First-principles data

* PdPb2 in I4/mcm: MACE-MPA-0 (machine-learned potential) V/N 24.3 Å^3/atom; vs experimental value: volume = 22.95 Å³/atom (diffraction)
* B1 ZrN: PBEsol V/N 11.8 Å^3/atom; vs experimental value: volume = 11.99 Å³/atom (diffraction)